## MgY2Ag (space group P4/mmm), (110) surface, 5.2 Å film
HISS results
theoretical band gap Eg: 0.0 eV

## CuO₂Rb(1 0 0) (space group C2/c), slab thickness = 9.6 Å
r2SCAN results
theoretical band gap Eg: 0.5 eV

## rubidium calcium chloride (space group P4/mbm)
LDA results
theoretical band gap Eg: 4.8 eV

## Ba3Mg2Cd2Au4 (space group Imm2)
LDA results
theoretical band gap Eg: 0.0 eV

## C₂NbTa(112̄0) (space group R3m), slab thickness = 9.3 Å
HSE12s+SOC results
theoretical band gap Eg: 0.0 eV

## BaCu₂Si (space group Pmmn)
HSE06 results
theoretical band gap Eg: 0.0 eV

## Mg₈SiSn₃(1 1 1) (space group Pm3̄m), slab thickness = 7.7 Å
r2SCAN results
theoretical band gap Eg: 0.8 eV

## calcium hexafluorotitanate, thin (001)-oriented layer, thickness ~8 Å, H replacing the outermost F atoms
LDA results
theoretical band gap Eg: 2.3 eV

## IrSb (space group P6₃/mmc)
HSE06 results
theoretical band gap Eg: 0.0 eV

## Co₃CuPt₄(1 1 0) (space group P4/mmm), slab thickness = 5.7 Å
HSE06 results
theoretical band gap Eg: 0.0 eV

## Ni5Cu (space group P-6m2), (11-20) surface, 6.1 Å film
HSE06 results
theoretical band gap Eg: 0.0 eV

## IrPdTe₃ (space group Cmc2₁)
HSE06 results
theoretical band gap Eg: 0.0 eV

## MnTaTi, thin (110)-oriented layer, roughly 11 angstroms thick
PBEsol results
theoretical band gap Eg: 0.0 eV

## GeNbRu(112̄0) (space group P6̄m2), slab thickness = 4.2 Å
r2SCAN results
theoretical band gap Eg: 0.0 eV

## CaInO2Cl (space group C2/m), (100) surface, 21.6 Å film
HISS results
theoretical band gap Eg: 4.1 eV

## double perovskite CeIrO₆Sr₂(0 1 0), slab thickness = 11.7 Å
HSE06 results
remark: doubtful
theoretical band gap Eg: 1.0 eV
expt.: bulk CeIrO6Sr2 (P21/c): band gap = 0.3 eV (activation fit to high-temperature resistivity)

## Rh3Ga, (111) film, about 13 Å thick
rev-vdW-DF2 results
theoretical band gap Eg: 0.0 eV

## Ba₄CoO₈Ti (space group Cmmm)
PBEsol results
theoretical band gap Eg: 0.0 eV

## Cs₄O₄Pt, thin (010)-oriented layer, ca. 13 Å thick, in the ordered crystal's own setting, outermost O sites occupied by Se
r2SCAN results
remark: doubtful: so small a gap may close between the k-points
theoretical band gap Eg: 0.0 eV

## L12 Sn₃U(1 1 1), slab thickness = 7.9 Å
HSE06 results
remark: not the ground state
theoretical band gap Eg: 0.0 eV
expt.: bulk Sn3U (Pm-3m): band gap = 0 eV (a metal, no gap)

## AgCoLa₂(1 1 0) (space group P2₁/m), slab thickness = 10.3 Å
HSE06 results
theoretical band gap Eg: 0.0 eV

## CoPdNi2 (space group I-4m2), (100) surface, 7.1 Å film
HSE06 results
theoretical band gap Eg: 0.0 eV

## scandium monogermanide(0 0 1) (space group Pnma), slab thickness = 10.8 Å
HSE06 results
theoretical band gap Eg: 0.0 eV

## MgCd2Se3 (space group C2/m), (110) surface, 11.2 Å film
LDA results
theoretical band gap Eg: 0.7 eV

## Au₂Sn₂Sr (space group P4/nmm)
rMS-RPBEl results
theoretical band gap Eg: 0.0 eV

## RuTa₅W₄ (space group P4/mmm)
SCAN+rVV10 results
theoretical band gap Eg: 0.0 eV

## AsSSi (space group P1̄), 2D slab, 1L nanosheet
HSE03 results
theoretical band gap Eg: 2.3 eV

## silver zinc tin sulfide (space group Pmc2₁)
revM06 results
theoretical band gap Eg: 2.8 eV

## AuRu₄Sc₅(1 1 0) (space group P4/mmm), slab thickness = 4.5 Å
r2SCAN+SOC results
theoretical band gap Eg: 0.0 eV

## SiSn(1 0 0) (space group C2), d_slab = 8.5 Å, hydrogen termination
HSE06 results
theoretical band gap Eg: 2.2 eV

## Pd8Sn (space group I4/mmm), (110) surface, 11.7 Å film
vdW-DF-C09 results
theoretical band gap Eg: 0.0 eV

## In₃Rh₂Sc₃ (space group P6̄2m)
HSE06 results
theoretical band gap Eg: 0.0 eV